Computed values

- AlBN2 in P-62m: r²SCAN+rVV10 calculated smallest direct gap 3.268 eV
- MgZnO2 in C2/m: HSE06@PBE calculated smallest direct gap 4.057 eV; vs lab value: MgZnO2 (alloy, P63mc): band gap = 4.5 eV (film)